Computed values

Task: estimate the DFT (LDA) result for fcc La (Fm-3m).
Answer: density of states within about 0.4 eV of the Fermi energy 1.541 states/eV per atom

Task: estimate the DFT-PBE result for rhombohedral RuCoAl₄ (R3̄m).
Answer: V/N 16.0 Å3/atom

Task: estimate the HSE03 result for a sheet of WMoSe₄.
Answer: ionization potential 5.50 eV

Q: What does PBE+U give for tetragonal scheelite BiVO₄?
A: The V/N is 13.4 Å3/atom.
Experiment gives BiVO4 (Pbcn) a volume of 13.46 Å³/atom (diffraction).

Task: estimate the DFT-PBE result for the (010) surface of orthorhombic FeCoB₂ (Amm2) (8.6 Å film).
Answer: workfunction 4.73 eV

Q: What does PET-OMAD-S (machine-learned potential) give for monoclinic Ga₂Al₂N₂AsP (P2)?
A: The formation enthalpy is -0.46 eV atom⁻¹.

Task: estimate the r2SCAN+SOC result for monoclinic HfMoZrTi₂N₅ (Cm) (remark: doubtful: it includes the strain energy of another functional's geometry).
Answer: formation energy referenced to the C2/m phases of Hf₂ZrTi₂N₅ and Mo₂ZrTi₂N₅ -9.277 meV/atom

Task: estimate the DFT (LDA) result for the (010) surface of orthorhombic Sc₂Pt₃Si₂ (Pbam) (13.1 Å film).
Answer: calculated energy band gap 0.00 eV

Q: What does DFT-PBE give for a neutral vacant Si site in beta-Si₃N₄ (P6₃/m) (28-atom cell) (remark: doubtful: the moment doesn't fit the electron count, so bands are partly filled on this k-mesh)?
A: The calculated largest spacing between adjacent energy levels near the Fermi level is 3.390 eV and the calculated E_LUMO − E_HOMO is 0.000 eV.
In experiments on undoped Si3N4 (amorphous), the band gap is 5.0 eV (298 K).

Task: estimate the DFT (r2SCAN) result for a neutral vacant Ga site (6-fold site) in trigonal Pt₂Ga₃ (P3̄m1) (30-atom cell).
Answer: avg. 1NN radial relaxation around the defect (+ outward, − inward) 0.004 Å and largest atomic shift in the host crystal 0.136 Å

Task: estimate the SCAN result for a neutral vacant Te site in wurtzite MgTe (P6₃mc) (36-atom cell).
Answer: calculated largest spacing between adjacent energy levels near the Fermi level 1.802 eV and calculated E_LUMO − E_HOMO 1.802 eV
Measurements on undoped MgTe (β, wurtzite, P63mc) find a band gap of 3.49 eV (direct).

Task: estimate the DFT-PBE result for a Hf-on-Sc substitution (site 1 of 2) in rhombohedral Sc₂GaAlO₆ (R3) (1 in 8) (remark: doubtful: the moment doesn't fit the electron count, so bands are partly filled on this k-mesh).
Answer: calculated largest spacing between adjacent energy levels near the Fermi level 4.129 eV and calculated E_LUMO − E_HOMO 0.000 eV

Task: estimate the r2SCAN+D3(BJ)-ATM result for a N-on-O substitution (site 2 of 2) in rhombohedral Mg₂TiGeO₆ (R3) (1 in 24) (remark: doubtful: it includes the strain energy of another functional's geometry).
Answer: substitution energy E_sub 5.35 eV

Task: estimate the TPSS result for Na3Ta2NbO9 (P-3m1) (remark: doubtful: it includes the strain energy of another functional's geometry).
Answer: formation energy referenced to the Pm3̄m phases of NaTaO₃ and NaNbO₃ 0.437 meV/atom

Task: estimate the DFT-PBE result for the (010) surface of monoclinic GaAl₂As₂Sb (Cm) (4.2 Å film).
Answer: EA 3.62 eV

Q: What does r2SCAN+rVV10 give for the (001) surface of monoclinic TiGe₂O₆ (C2) (11.6 Å film)?
A: The ionization potential is 8.73 eV.

Q: What does DFT (LDA) give for the (112̄0) surface of hexagonal HCdOCl (P6₃mc) (5.5 Å film)?
A: The calculated lowest direct bandgap is 2.725 eV.

Q: What does DFT-PBEsol give for the (100) surface of tetragonal NbNO (I4₁md) (5.9 Å film)?
A: The mean distance to the closest neighbouring atom is 1.929 Å, the separation of the film's two opposite outermost atomic planes is 4.616 Å and the minimum distance between any two atoms is 1.831 Å.

Task: estimate the DFT-PBEsol result for the (010) surface of 1T'-TaTe₂ (7.2 Å film).
Answer: mean distance to the closest neighbouring atom 2.640 Å, separation of the film's two opposite outermost atomic planes 6.396 Å and minimum distance between any two atoms 2.582 Å

Task: estimate the PET-MAD-S 1.6 (machine-learned potential) result for orthorhombic W₂MoSi₆ (C222).
Answer: Voigt–Reuss–Hill shear modulus 148.4 GPa, Hill Young's modulus E_H 357.1 GPa, Poisson's ratio (Voigt–Reuss–Hill average) 0.203, v_L (polycrystal) 6.732 km/s, v_t (polycrystal) 4.108 km/s and Debye temperature Θ_D from the average sound velocity 570.6 K

Task: estimate the MS2 result for a sheet of monoclinic BiSbSeTe₂ (P2/m) (1 layer).
Answer: ionization potential 5.16 eV

Q: What does DFT-PBEsol give for rhombohedral InGaAl₂O₆ (R3)?
A: The density is 5.720 g/cc, the mean distance to the closest neighbouring atom is 1.911 Å, the a-axis length is 5.022 Å, the lattice parameter c is 13.34 Å, the Ga–neighbour distance averaged over the 6 closest atoms is 2.015 Å and the In–neighbour distance averaged over the 6 closest atoms is 2.180 Å.

Task: estimate the DFT (r2SCAN) result for PdAuSn8 (C222) (remark: doubtful: it includes the strain energy of another functional's geometry).
Answer: formation enthalpy -0.06 eV atom⁻¹

Task: estimate the DFT-PBEsol result for a (11-20) film of Ti (about 9 Å thick, with Al for the outermost Ti).
Answer: density of states within about 0.2 eV of the Fermi energy 1.325 states/eV per atom

Q: What does DFT (LDA) give for the (010) surface of orthorhombic Pd₂Pt₄Ge₃ (Amm2) (11.6 Å film)?
A: The density of states within about 0.2 eV of the Fermi energy is 0.316 states/eV per atom.

Task: estimate the DFT-PBEsol result for the (11-20) surface of HgZnSSe (P3m1) (4.0 Å film).
Answer: ionization potential 5.94 eV

Task: estimate the PBE+D3(BJ) result for a sheet of rhombohedral NbSe₂ (R3̄m) (1 layer).
Answer: formation enthalpy -0.70 eV atom⁻¹

Task: estimate the DFT-PBEsol result for the (100) surface of orthorhombic NbWMo (Fmm2) (7.9 Å film).
Answer: density of states within about 0.2 eV of the Fermi energy 1.007 states/eV per atom

Task: estimate the DFT-PBEsol result for the (100) surface of orthorhombic PbGeSSe (Pmn2₁) (6.0 Å film).
Answer: mean distance to the closest neighbouring atom 2.540 Å, separation of the film's two opposite outermost atomic planes 3.993 Å and minimum distance between any two atoms 2.227 Å

Q: What does DFT-PBEsol give for the (100) surface of tetragonal Bi₂OSe₂ (P4/nmm) (6.1 Å film) (remark: doubtful: the gap is so narrow that the bands may be crossed or inverted)?
A: The calculated lowest direct bandgap is 0.326 eV.

Task: estimate the DFT-PBEsol result for the (112̄0) surface of rhombohedral Si₂GeSn (R3m) (4.1 Å film, hydrogen-capped).
Answer: z_max − z_min of the non-H nuclei in the slab 2.159 Å and d_min (non-H atoms only) 2.347 Å

Task: estimate the HSE06@PBE result for a sheet of monoclinic Mo₂S₃Se (P2₁/m) (2 layers).
Answer: calculated lowest direct bandgap 2.069 eV